Computed values

Crystal  Symmetry  Theory  Atomic volume [Å3/atom]  lab value
RbNa2ScF6  R3c, No. 161  r2SCAN  14.8  -
ZrNiAl  P-62m, No. 189  PBEsol  15.6  -
Mg2AsI  R-3m, No. 166  r2SCAN  29.2  -
AlTeI  P21/m  r2SCAN+rVV10  36.5  -
BeAl2S4  I-4, No. 82  r2SCAN+rVV10  18.9  -
LaNiP  P63/mmc  r2SCAN  19.2  -
BaCu13  Fm-3c  r2SCAN+rVV10  13.7  -
Pb2SnS4  Pbam, No. 55  r2SCAN  26.2  -
CaNpIr3In  P-3m1, No. 164  r2SCAN  19.3  -
LiCrGe2O6  C2/c, No. 15  r2SCAN  10.6  LiCrGe2O6 (P21/c): volume 10.79 Å³/atom (295 K, diffraction)
V2O3F4  Cc, No. 9  r2SCAN+U  15.1  -
arsenic(III) oxide  C2, No. 5  r2SCAN+rVV10  17.9  As2O3 (P21/c): volume 15.30 Å³/atom (diffraction)